Simulation summary

ZrTi₃NbN₅ (space group I4mm, no. 107), under biaxial strain of -1.2% in the (001) plane by PBEsol (remark: doubtful) => strain energy Es 7.117 meV per atom
GeSc₂Se₂Te₂ (space group I-4m2, no. 119), under biaxial strain of -3.6% in the (001) plane by r2SCAN => average volume per atom 24.6 Å3/atom
polar orthorhombic zirconium dioxide, under biaxial strain of +1% in the (001) plane by PBEsol => maximum distance from O to its first-shell neighbors 2.271 Å, perpendicular strain ε⊥ along the (001) normal -0.627 %
V₅B₂Si T2 phase, under biaxial strain of -0.8% in the (100) plane by PBEsol => average volume per atom 10.8 Å3/atom [lab value: unstrained V5B2Si (I4/mcm): volume = 11.38 Å³/atom (diffraction)]
BiAlO₃ (space group R3m, no. 160), under biaxial strain of -1.5% in the (0001) plane by mBJ => conduction-band effective mass 0.35 mₑ
calcite-type GaBO3 (space group R-3c) by MACE-MPA-0 (machine-learned potential) => c44 73.67 GPa, Voigt-Reuss-Hill Poisson ratio ν_VRH 0.273, polycrystalline P-wave velocity 8.150 km/s, transverse sound velocity vt of the polycrystalline aggregate 4.553 km/s, elastic Debye temperature θD 726.3 K
aluminium niobate (space group P-4m2, no. 115) by GW (G0W0 from PBE) => theoretical min. direct gap 3.485 eV
NbN (space group P63mc) by SevenNet-l3i5 (machine-learned potential) => E − E_rocksalt 167.1 meV per atom
trigonal K₁.₅Na₀.₅CrO₄, at 3 gigapascals by PET-OMAD-S (machine-learned potential) => frequency of the lowest Γ-point optical mode (negative values denote imaginary frequencies) 40.23 cm^-1
Sc₂Ge₂Te₅ (space group P-3m1, no. 164) by LDA => conduction-band effective mass 0.51 mₑ
Sr₂LaTaAs₄ (space group C2/m, no. 12) by MACE-MPA-0 (machine-learned potential) => heat of formation -0.97 eV/atom
cubic STO (space group Pm-3m, no. 221), lattice fixed to that of BaTiO₃ by PBE => theoretical energy gap 1.67 eV [lab value: unstrained SrTiO3 (cubic perovskite, Pm-3m): band gap = 3.25 eV]
CsLuC₂O₆ (space group C2/c, no. 15), at 20 gigapascals by PBEsol => average volume per atom 11.1 Å3/atom
SrPb2Zr3O9 (space group Amm2), on the lattice of CaPb2Zr3O9 by HSE06@PBE => theoretical energy gap 4.51 eV
InAlNSb (space group P3m1, no. 156) by rSCAN => density of states within about 0.2 eV of the Fermi energy 0.187 states/eV per atom
ordered Ge₀.₇₅Sn₀.₂₅O₂ (space group Immm, no. 71) by PW91 => theoretical min. direct gap 1.240 eV
ordered Ba₀.₅Sr₀.₅Ti₀.₅Zr₀.₅O₃ (space group F-43m, no. 216) by PBEsol => conduction-band effective mass 0.58 mₑ
ZrPtS₄ (space group P2/m, no. 10), under biaxial strain of -0.8% in the (100) plane by PBE+D3(BJ)-ATM => theoretical energy gap 0.59 eV
Hf4ZrS10 (space group C2/m) by PBEsol => heat of formation -1.34 eV/atom
ordered W₀.₅Mo₀.₅O₃ (space group P4cc, no. 103), under biaxial strain of -0.8% in the (001) plane by LDA => strain energy Es 1.253 meV per atom, avg. in-plane stress (+ = tension) -2.076 GPa
ordered InP₀.₅Sb₀.₅ (space group P3m1, no. 156) by PET-OMat-S (machine-learned potential) (remark: without LO-TO splitting) => ω_max(Γ) 275 cm^-1
ordered Sc₀.₇₅In₀.₂₅N (space group P2₁/m, no. 11), +1.5% uniaxial strain parallel to [100] by SevenNet-l3i5+D3(BJ) (machine-learned potential) => strain energy Es 2.328 meV per atom, uniaxial stress σ (positive in tension) 4.255 GPa
AuAsSSe (space group R3m), at 3 GPa by SevenNet-0 (machine-learned potential) => average volume per atom 22.9 Å3/atom
PdRuSi₂ (space group P2₁/m, no. 11) by PBE => heat of formation -0.60 eV/atom
SnPtTe₄, 2D form, +2.4% in-plane biaxial strain by RPBE => strain energy Es 10.78 meV per atom, mean in-plane 2D stress (positive = tensile) 1.394 N/m
Pt₂Sn₃ (space group P6₃/mmc, no. 194) by PBE => density of states within about 0.2 eV of the Fermi energy 0.330 states/eV per atom
ordered Sr₀.₅Ca₀.₅CuSe₂ (space group P4/mmm, no. 123) by PBE => length of lattice vector a 4.897 Å, cell parameter along the c axis 8.160 Å, ρ_calc 4.843 g/cc, nearest-neighbor distance averaged over all atoms 2.643 Å, d_min(Ca–first shell) 3.131 Å, maximum distance from Ca to its first-shell neighbors 3.131 Å
Zr₂FeSe₂S₂ (space group Cm, no. 8), +1% biaxial (001) strain at constant perpendicular cell length by PBE => nearest-neighbor distance averaged over all atoms 2.424 Å, d_min(Fe–first shell) 2.238 Å, maximum distance from Fe to its first-shell neighbors 2.501 Å
Ba₄AuMnO₆ (space group Cmcm, no. 63) by PBE+U => length of lattice vector a 13.11 Å, unit-cell edge length b 5.891 Å, cell parameter along the c axis 11.76 Å
alpha-quartz-type aluminium phosphate, at 15 gigapascals by r2SCAN => theoretical min. direct gap 7.147 eV
NbTiMoN₃ (space group Amm2, no. 38) by LDA => average volume per atom 9.8 Å3/atom
Ga2PAs (space group Pmn21), -2% biaxial strain in the (001) plane by r2SCAN => frequency of the lowest Γ-point optical mode (negative values denote imaginary frequencies) 76.03 cm^-1, ε∞ (isotropic average) 10.20, static refractive index n(0) averaged over directions 3.193